Calculated properties

formula; space group; system; functional; remark; result; experimental value
L10 CuNi; -; -; GGA-PBE; -; avg. Fermi velocity v_F 2.971 10⁵ m/s; -
ordered In₀.₅Ga₀.₅S; P6̄m2; -; LDA; -; atomic volume 22.8 Å³ per atom; -
ordered In₀.₅Al₀.₂₅Ga₀.₂₅P₀.₇₅As₀.₂₅; Pmm2; -; GGA-PBE; -; atomic volume 24.2 Å³ per atom; -
Na2SrGeS4; I-42m; +3% uniaxial strain along [001]; r²SCAN; -; atomic volume 24.3 Å³ per atom; unstrained Na2SrGeS4 (R3c): volume 23.15 Å³/atom (296 K, diffraction)
WNbS₄; P3̄m1; -; rev-vdW-DF2; doubtful; near-Fermi-level density of states (DOS, window half-width ≈ 0.4 eV) 0.356 states/eV per atom; -
Pd₆GeSi₂; P6̄2m; -; LAK; -; calculated bandgap energy 0.00 eV; -
LaTiAl2O6; P4/mmm; -; MACE-MPA-0 (machine-learned potential); -; stiffness matrix element C44 96.38 GPa; -
ordered Cd₀.₅Zn₀.₅S; P3m1; -; HSE; -; calculated minimum vertical band gap 2.523 eV; -
tin monocarbide (SnC); P6̄m2; -; r2SCAN+rVV10; -; "near-Fermi-level density of states (DOS, window half-width ≈ 0.2 eV) 0.433 states/eV per atom; avg. Fermi velocity v_F 8.340 10⁵ m/s; ΔE (vs. P63mc phase) 916.9 meV per atom"; -
Ni₃Pt₃Fe₂; P4mm; +2% uniaxial strain along [001]; GGA-PBEsol; -; "length of lattice vector c 7.335 Å; shortest Fe–neighbor distance in the first coordination shell 2.472 Å; first-shell Fe bond distance (max.) 2.770 Å"; -
ordered AlP₀.₃₇₅As₀.₆₂₅; Cm; Cm order with 46% unlike pairs; GFN1-xTB (tight binding); -; atomic volume 21.5 Å³ per atom; -
ordered MoSSe₀.₅Te₀.₅; P3m1; -; LDA; -; lowest Γ-point phonon frequency excluding acoustic modes (imaginary reported as negative) 29.18 cm⁻¹; -
BiNbLi₂O₆; R3; -1% uniaxial strain along [0001]; LDA; -; atomic volume 11.2 Å³ per atom; -
Ba2ZrTiO6; P4mm; -; GGA-PBE; -; "density ρ 5.947 g/cm^3; average nearest-neighbor distance 2.153 Å; lattice parameter a 5.797 Å; length of lattice vector c 4.235 Å; average Ba-site bond length (4 nearest neighbors) 2.875 Å"; -
MgPtTiO4; Imma; +2% uniaxial strain along [001], other dimensions held; GGA-PBEsol; -; "average nearest-neighbor distance 1.996 Å; shortest Mg–neighbor distance in the first coordination shell 2.019 Å; first-shell Mg bond distance (max.) 2.091 Å"; -
CoNi7Ge4Si4; Pm; -1% biaxial strain in the (010) plane; r²SCAN; -; "near-Fermi-level density of states (DOS, window half-width ≈ 0.4 eV) 0.282 states/eV per atom; total energy per atom referenced to zero strain 1.366 meV per atom; average in-plane stress (σ_xx + σ_yy)/2 (tensile > 0) -1.926 GPa"; -
AlGa₃In₂As₆; Cm; +2% uniaxial strain along [100]; HSE06@PBE; -; calculated minimum vertical band gap 0.772 eV; -
AlKTe₂; Amm2; -; AM05; doubtful: it includes the strain energy of another functional's geometry; ΔE_f -0.49 eV atom⁻¹; -
NbTiBa₂Se₆; P3̄m1; -; SevenNet-0 (machine-learned potential); -; atomic volume 26.8 Å³ per atom; -
wurtzite indium monoantimonide; -; -; GGA-PBEsol; -; bulk modulus 43 GPa; InSb (zincblende, F-43m): bulk modulus 47 GPa
Mo₂HfN₃; P3̄m1; -; GGA-PBEsol; -; "density ρ 11.03 g/cm^3; average nearest-neighbor distance 2.163 Å; lattice parameter a 3.068 Å; length of lattice vector c 7.620 Å; average Mo-site bond length (6 nearest neighbors) 2.179 Å"; -
ordered PbS₀.₂Te₀.₈; I4/mmm; at 4 GPa; GGA-PBEsol; -; "lattice parameter a 4.386 Å; length of lattice vector c 30.91 Å; density ρ 8.818 g/cm^3; average nearest-neighbor distance 3.034 Å; shortest S–neighbor distance in the first coordination shell 2.862 Å; first-shell S bond distance (max.) 3.101 Å"; -
MoHfN₂; P3̄m1; -; MACE-MPA-0 (machine-learned potential); -; "stiffness matrix element C44 126.9 GPa; isotropic Poisson ratio (VRH) 0.306; isotropic aggregate V_P 6.100 km s⁻¹; transverse sound velocity v_t of the polycrystalline aggregate 3.226 km s⁻¹; Debye temperature Θ_D from the average sound velocity 478.9 K"; -
SnReWSe₆; Cm; -2% biaxial strain in the (001) plane; PBE+D3(BJ); -; "lattice parameter a 11.76 Å; unit cell dimension b 3.114 Å; length of lattice vector c 10.60 Å; density ρ 8.558 g/cm^3; average nearest-neighbor distance 2.571 Å; shortest W–neighbor distance in the first coordination shell 2.522 Å"; -